With r²SCAN, without spin-orbit coupling, over all directions, we obtain for orthorhombic beryllium silicon nitride (space group P2_12_12_1, #19) an electron effective mass of 0.57 electron masses.

Calculations on Nb7C6 (space group R-3) with r²SCAN yield a volume of 12.1 Å³ per atom.

Calculations on Ti2Cd2N (space group P-3m1) with r²SCAN yield a density of 7.18 g/cm³, a cohesive energy of 4.17 eV/atom and a states at Fermi level of 0.438 per eV per atom.

Calculations on monoclinic ZnAgLiGeS4 (space group Pc, #7) with HSE yield a calculated band gap of 3.13 eV.

With r²SCAN, we obtain for Lu4Al2C5 (space group P2/m) a calculated band gap of 0.00 eV.

Calculations on tetragonal Pd4SrBaSi4 (space group P4/mmm, #123) with r²SCAN yield a bulk modulus of 64 GPa.

Calculations on orthorhombic ZrPd2Ba4O8 (space group Immm, #71) with HSE yield a formation energy of -2.39 eV per atom.

With r²SCAN, we obtain for the (100) surface of Ti7MoN8 (space group Fm-3m) (remark: on the Ti3MoN4 side of (100), O next to Mo, H to Mo and N) a barrier to splitting adsorbed H2O in r2SCAN of 0.36 eV and a transition-state energy for splitting H2O in r2SCAN of -0.36 eV.

In the lab, MoO3 (Pnma) shows a volume of 12.69 Å³/atom (diffraction). With r²SCAN+U, we obtain for monoclinic molybdenum trioxide (space group Pc, #7) a volume of 14.6 Å³ per atom.

With r²SCAN, we obtain for the (01-18) surface of Ta5CN4 (space group R-3m) a work function of 4.65 eV.

With r²SCAN, we obtain for the (114) facet of powellite (calcium molybdate) a surface energy of 0.65 J/m².

With the study of adsorption in the RPA (on RPBE's orbitals and structures), we obtain for the (112) facet of tetragonal Pd2SrSi2 (space group I4/mmm, #139) (sites: 2) an energy of H on one atom less that at its best other site, in the RPA of -0.61 eV.